DFT-LDA run on PtSnSeS2 (C2/m, No. 12) (remark: doubtful: the step to a band edge, which was taken from another method's bands, may not hold here) finished: calculated electronic band gap = 0.9 eV
r2SCAN meta-GGA run on KNaS (P4/nmm, No. 129) finished: a = 4.571 Å, c lattice constant = 7.400 Å, theoretical density = 2.022 g/cm3, ⟨dNN⟩ = 2.920 Å, mean separation ⟨d⟩ between potassium and its 9 closest neighbors = 3.404 Å
GGA-PBEsol run on TlSrBr3 (R3c, No. 161) finished: Debye temperature derived from elastic moduli = 103.3 K
vdW-DF2 run on tI16-B2CO, at 5 GPa finished: volume per atom = 7 Å³/atom
HISS+SOC run on VRu2Cd (Fm-3m), at 10 GPa finished: volume per atom = 14 Å³/atom
r²SCAN+rVV10 run on SrCaZrPbO6 (R3, No. 146), [1-100] axis strained uniaxially by +1.6% finished: calculated smallest valence-to-conduction band gap at the same k-point = 3.050 eV
r2SCAN meta-GGA run on VCo3Ga2 (P4/mmm) finished: minimum optical phonon frequency ω_min at the Γ point (imaginary modes negative) = 114.2 cm-1
r²SCAN+SOC run on Ta2Hf2GeSi (P4mm) finished: volume per atom = 18 Å³/atom
GGA-PBEsol run on Ta2Nb2AsN3 (Pmm2, No. 25), (001) in-plane biaxial strain of -1.6% finished: minimum optical phonon frequency ω_min at the Γ point (imaginary modes negative) = 75.25 cm-1
HSE06 hybrid DFT run on MoZrTa2Si2 (Fmm2) finished: calculated electronic band gap = 0.0 eV
GGA-PBEsol run on SrYIr4 (F-43m) finished: K0 = 192 GPa
GGA-PBEsol run on NaAuPbSe2 (P2/c, No. 13) finished: effective mass of electrons = 0.27 m_e
GLLB-SC run on MgCd5Te6 (P3m1, No. 156) finished: calculated smallest valence-to-conduction band gap at the same k-point = 1.646 eV
r2SCAN meta-GGA run on GaAlP2 (R3m, No. 160), at 3 GPa finished: a = 3.822 Å, c lattice constant = 18.72 Å, theoretical density = 3.337 g/cm3, ⟨dNN⟩ = 2.340 Å, shortest Al–neighbor distance in the first coordination shell = 2.339 Å, longest Al–X distance (X = first-shell neighbor) = 2.342 Å
r²SCAN+D3(BJ) run on RuO4 (I-42m, No. 121), at 6 GPa finished: volume per atom = 12 Å³/atom
SevenNet-0 (machine-learned potential) run on ZnSe (R3m, No. 160) finished: volume per atom = 24 Å³/atom [observed: ZnSe (F-43m): volume = 22.76 Å³/atom (diffraction)]